DFT results

formula	space group	system	functional	remark	result	measured
Ba2CuGa3Ge4	P-4m2	neutral native Ge interstitial (Ge_i), 30-site supercell	r2SCAN meta-GGA	-	electronic DOS in a window of about ±0.4 eV centered on the Fermi energy 0.286 states/eV per atom	-
vacancy-ordered double perovskite Rb2TeI6	P4/mnc	neutral I on the Te site (ITe), 36-site supercell	HSE06 hybrid DFT	-	computed largest energy gap near the Fermi level 0.942 eV; computed energy gap between occupied and unoccupied states 0.942 eV; net spin magnetisation per cell 1 Bohr magnetons; maximum local spin moment 0.272 Bohr magnetons	undoped Rb2TeI6 (P4/mnc): optical gap = 1.43 eV (optical)
(11-20) RaCoO6At surface	P312	d_slab = 10.4 Å	SCAN+rVV10	doubtful: it includes the strain energy of another functional's geometry	surface energy γ 0.97 J m⁻²	-
Sc6Sn2N	Fm-3m	(111) surface, 5.1 Å film	HSE12	-	E_vac − E_F 4.10 eV	-